According to rVV10, H4SnNCl3 in R3 (remark: doubtful: it relaxed to a cell whose proportions differ from the given one's by over 8%) has a volume of 19.2 Å³/atom.
At the DFT (LDA) level, Zn2PtMg3 in P4/mmm shows a density of states within about 0.2 eV of the Fermi level of 0.288 states/eV per atom.
According to WC, Ta2ScLuO8 in C2 (on the lattice of YLuTa2O8) has a computed band gap of 3.71 eV.
At the DFT-PBEsol level, Rh9V2Hf in P-3m1 (+1.6% biaxial strain in the (0001) plane, other dimensions held) shows a lowest optical phonon at the zone centre (negative if imaginary) of 81.41 cm⁻¹.
According to DFT-PBEsol, In3NaAs2Te2 in P-4m2 has an elastic constant C11 of 65.47 GPa, an elastic constant C12 of 13.79 GPa, an elastic constant C13 of 26.46 GPa, an elastic constant C33 of 51.52 GPa and an elastic constant C44 of -1.99 GPa.
At the hybrid DFT (HSE06) level, stannite-type ZnCu2GeTe4 (-3% uniaxial strain along [110]) shows a volume of 27.0 Å³/atom.
According to DFT (r2SCAN), NiCoY2Se6 in R-3 has a volume of 20.0 Å³/atom.
In the lab, unstrained ZrGeO4 (I41/a) shows a highest zone-centre phonon of 802 cm⁻¹ (powder, Raman spectroscopy). At the DFT (r2SCAN) level, ZrGeO4 in Cmmm (-1.5% biaxial strain in the (001) plane) (remark: without LO-TO splitting) shows a top optical phonon of 835 cm-1.
According to DFT-PBEsol, Cu2V in P6/mmm has a volume of 11.8 Å³/atom.
According to hybrid DFT (HSE06), IrSr2H5 in I4mm (+3.6% uniaxial strain along [001]) has a computed smallest direct gap of 1.319 eV, an energy relative to the unstrained cell of 4.781 meV/atom and a uniaxial stress, positive in tension of 3.067 GPa.
According to MACE-MPA-0 (machine-learned potential), Tl2YLaS4 in P2/m has a lowest optical phonon at the zone centre (negative if imaginary) of 10.05 cm⁻¹.
According to PET-OMat-S (machine-learned potential), Ga2MgS4 in P-42m has a shear modulus (Hill average) of 19.23 GPa, a Young's modulus (Hill average) of 50.48 GPa, an elastic constant C11 of 65.21 GPa, an elastic constant C12 of 50.19 GPa, an elastic constant C13 of 28.60 GPa and an elastic constant C33 of 63.22 GPa.